Simulation summary

When TaN (P-62m) is measured, the bulk modulus is 288 GPa (powder, synchrotron X-ray diffraction in a diamond anvil cell). We ran r2SCAN on TaN (P-62m) and found that its bulk modulus is 327 GPa.
When Co$_4$Nb$_4$Si$_7$ (I4/mmm) is calculated with r2SCAN, the crystallographic density D$_x$ is 6.92 g/cm^3, the signed distance to the hull of all other phases (positive above) is -38 meV per atom, the cohesive energy E$_c$ is 5.79 eV/atom and the density of states at the Fermi energy is 0.50 per eV per atom.
When Heusler FeCo$_2$Si is calculated with PBEsol+DMFT at 600 K with a fixed double counting, paramagnetic, the band gap of the paramagnetic state from DMFT is 0.0 eV, the largest instantaneous local magnetic moment along one axis from DMFT is 2.72 Bohr magnetons and the maximum persistent local magnetic moment along one axis in the paramagnetic state (DMFT) is 2.51 Bohr magnetons.
When Co$_2$Fe (P4/mmm) is calculated with r2SCAN, the V/N is 11.3 Å³/atom.
When the (101) surface of Ga2Te5 (I4/m) is calculated with r²SCAN+rVV10, the surface energy is 0.42 J/m2.
We ran r2SCAN on VNa$_4$O$_4$ (P$\bar{1}$) and found that its energy gain ΔE of the spin-spiral (SS) state vs. the lowest collinear state is 0.0 meV per magnetic atom, its angular deviation δθ from collinearity for the nearest twisted spin pair in the magnetic spiral is 0.00 ° and its spin-spiral rotation angle per unit length is 0 ° per nm.
We ran G0W0 with spin-orbit coupling on ZnCd$_2$Te$_2$Se (P3m1) and found that its calculated band-gap energy is 1.30 eV.
When NiAs-type BiRh is calculated with the RPA on formation and cohesion (on r²SCAN's orbitals), the RPA cohesive energy is 4.30 eV/atom and the formation energy in the random phase approximation is -0.217 eV/atom.
We ran r2SCAN on MgSc$_3$C$_4$ (Immm) and found that its crystallographic density D$_x$ is 3.04 g/cm^3, its signed distance to the hull of all other phases (positive above) is 473 meV per atom, its cohesive energy E$_c$ is 5.54 eV/atom and its density of states at the Fermi energy is 0.34 per eV per atom.
When Cu2ZnGeTeS3 (Cm) is calculated with HSE06, the calculated lowest direct bandgap is 1.13 eV and the calculated band gap with SOC is 1.11 eV.
We ran r²SCAN+U+rVV10 on CoAgF$_6$ (P$\bar{1}$) and found that its shear modulus is 21 GPa and its tensile modulus is 53 GPa.
When CdLi$_2$GeS$_4$ (Pmn2$_1$) is calculated with r²SCAN+rVV10, the crystallographic density D$_x$ is 3.23 g/cm^3, the signed distance to the hull of all other phases (positive above) is -11 meV per atom and the cohesive energy E$_c$ is 3.60 eV/atom.
When Ni$_7$Hf$_3$ (P$\bar{1}$) is calculated with r2SCAN, the bulk modulus is 189 GPa.
We ran r2SCAN on Al$_2$IrCr$_2$B$_2$ (Cmmm) (remark: the magnetic order is undecided) and found that its magnetic moment per atom is 0.12 μB per atom.
When a (0001) slab of Mn$_3$NaS$_6$ (P$\bar{3}$m1) is calculated with r²SCAN+rVV10, the surface energy is 0.19 J/m2.
When Zn$_2$MgTe$_3$ (Cc) is calculated with r2SCAN, the magnetic moment per atom is 0.00 μB per atom.
We ran r2SCAN on a (10$\bar{1}$2) slab of MoScSi (P$\bar{6}$2m) and found that its surface energy is 2.05 J/m2.
We ran r2SCAN on MnGa6 (P21/m) and found that its formation energy is 0.00 eV/atom.
We ran r2SCAN on a (100) slab of Ga$_2$FeMn (P4/mmm) and found that its surface energy is 1.48 J/m2.
We ran r2SCAN on chalcopyrite-type BeSiP$_2$ and found that its energy released on O$_2$ uptake is 9.23 eV per molecule and its first-step gravimetric O$_2$ capacity is 16.2 %.
When Gd$_2$SrO$_4$ (Pnma) is calculated with r2SCAN, the magnetic moment per atom is 0.00 μB per atom.
We ran r²SCAN+rVV10 on SnAs2S6 (R3) and found that its magnetic moment per atom is 0.00 μB per atom.
When U$_2$Ca$_3$Na$_6$O$_{12}$ (C2) is calculated with r2SCAN, the V/N is 14.2 Å³/atom.
When a (151) slab of IrMn$_5$ (Cmmm) is calculated with r2SCAN, the surface energy is 1.89 J/m2.